{"formula": "SrBeAsH", "sg": "P3m1", "xc": "r2SCAN meta-GGA", "a-axis length [Å]": 4.003, "lattice parameter c [Å]": 4.726, "ρ [g/cm^3]": 4.369, "mean NN distance [Å]": 1.916}
{"formula": "La2Rh3Ge", "sg": "R-3m, #166", "case": "-4.5% biaxial strain in the (0001) plane", "xc": "r2SCAN meta-GGA", "a-axis length [Å]": 5.471, "lattice parameter c [Å]": 12.51, "ρ [g/cm^3]": 10.13, "mean NN distance [Å]": 2.756, "shortest bond length from La to its first coordination sphere [Å]": 3.038, "distance from lanthanum to the furthest atom in its first coordination sphere [Å]": 3.319}
{"formula": "Ag2CdSiS3Te", "sg": "Cm, #8", "xc": "HSE06 hybrid DFT", "a-axis length [Å]": 8.254, "length of lattice vector b [Å]": 7.975, "lattice parameter c [Å]": 7.174, "ρ [g/cm^3]": 4.910, "mean NN distance [Å]": 2.346, "conventional unit-cell parameter β [°]": 123.8}
{"formula": "IrPdCuGa", "sg": "F-43m, #216", "case": "at 2.5 GPa", "xc": "r2SCAN meta-GGA", "a-axis length [Å]": 5.971, "ρ [g/cm^3]": 13.47, "mean NN distance [Å]": 2.586, "shortest bond length from Ga to its first coordination sphere [Å]": 2.586, "distance from gallium to the furthest atom in its first coordination sphere [Å]": 2.586, "(V − V0)/V0 [%]": -1.129}
{"formula": "PdNi4", "sg": "I4/m, #87", "xc": "r2SCAN meta-GGA", "a-axis length [Å]": 5.673, "lattice parameter c [Å]": 3.573, "ρ [g/cm^3]": 9.854, "mean NN distance [Å]": 2.464, "average distance from Pd to its 12 nearest neighbors [Å]": 2.550}
{"formula": "Fe2Zn2OTe3", "sg": "C222", "xc": "DFT (PBEsol)", "a-axis length [Å]": 5.314, "length of lattice vector b [Å]": 5.330, "lattice parameter c [Å]": 11.92, "ρ [g/cm^3]": 6.308, "mean NN distance [Å]": 2.324}
{"formula": "CaClI", "sg": "C2/m, #12", "case": "at 0.5 GPa", "xc": "HSE06+D3", "a-axis length [Å]": 13.96, "length of lattice vector b [Å]": 4.316, "lattice parameter c [Å]": 7.356, "ρ [g/cm^3]": 3.260, "mean NN distance [Å]": 2.864, "shortest bond length from I to its first coordination sphere [Å]": 3.118}
{"formula": "MgHg4SeTe4", "sg": "Imm2, #44", "case": "at 1 GPa", "xc": "r2SCAN meta-GGA", "a-axis length [Å]": 4.557, "length of lattice vector b [Å]": 4.561, "lattice parameter c [Å]": 31.67, "ρ [g/cm^3]": 7.143, "mean NN distance [Å]": 2.753, "shortest bond length from Hg to its first coordination sphere [Å]": 2.713}
{"formula": "ScAuTe2", "sg": "R-3m, #166", "xc": "HSE06 hybrid DFT", "a-axis length [Å]": 4.290, "lattice parameter c [Å]": 24.80, "ρ [g/cm^3]": 6.268, "mean NN distance [Å]": 2.659}
{"formula": "YScIn2N4", "sg": "I-4m2", "xc": "r2SCAN meta-GGA", "a-axis length [Å]": 4.733, "lattice parameter c [Å]": 9.242, "ρ [g/cm^3]": 6.731, "mean NN distance [Å]": 2.279, "shortest bond length from N to its first coordination sphere [Å]": 2.237, "distance from nitrogen to the furthest atom in its first coordination sphere [Å]": 2.384}
{"formula": "BeZn2STe2", "sg": "P63mc, #186", "case": "-1.5% biaxial strain in the (11-20) plane", "xc": "HSE06 hybrid DFT", "a-axis length [Å]": 4.019, "lattice parameter c [Å]": 19.69, "ρ [g/cm^3]": 5.083, "mean NN distance [Å]": 2.358, "shortest bond length from Te to its first coordination sphere [Å]": 2.461, "distance from tellurium to the furthest atom in its first coordination sphere [Å]": 2.621}
{"formula": "chalcopyrite zinc silicon diarsenide", "sg": "I-42d, #122", "case": "at 0.5 GPa", "xc": "r2SCAN meta-GGA", "a-axis length [Å]": 5.594, "lattice parameter c [Å]": 10.90, "ρ [g/cm^3]": 4.736, "mean NN distance [Å]": 2.382, "shortest bond length from Si to its first coordination sphere [Å]": 2.361, "distance from silicon to the furthest atom in its first coordination sphere [Å]": 2.361, "expt.": "ZnSiAs2 (I-42d) at ambient pressure: a = 5.61, c = 10.88 Å; ZnSiAs2 (chalcopyrite, I-42d) at ambient pressure: density = 4.7 g/cm³"}
{"formula": "Sn4SSe7", "sg": "P3m1", "xc": "rVV10", "a-axis length [Å]": 3.910, "lattice parameter c [Å]": 24.09, "ρ [g/cm^3]": 5.517, "mean NN distance [Å]": 2.761}
{"formula": "CoNiGe4", "sg": "R-3m, #166", "case": "at 7.5 GPa", "xc": "r2SCAN meta-GGA", "a-axis length [Å]": 3.912, "lattice parameter c [Å]": 19.19, "ρ [g/cm^3]": 7.993, "mean NN distance [Å]": 2.381, "shortest bond length from Co to its first coordination sphere [Å]": 2.369, "distance from cobalt to the furthest atom in its first coordination sphere [Å]": 2.387}
{"formula": "MgMnNi4Au2N2", "sg": "I4/mmm, #139", "xc": "r2SCAN meta-GGA", "remark": "not the ground state", "a-axis length [Å]": 5.408, "lattice parameter c [Å]": 8.034, "ρ [g/cm^3]": 10.40, "mean NN distance [Å]": 2.090}
{"formula": "CsBeCl3", "sg": "Cmc21, #36", "xc": "r2SCAN meta-GGA", "a-axis length [Å]": 7.158, "length of lattice vector b [Å]": 13.89, "lattice parameter c [Å]": 5.917, "ρ [g/cm^3]": 2.804, "mean NN distance [Å]": 2.304, "average distance between each Cl atom and its closest neighbour [Å]": 2.011}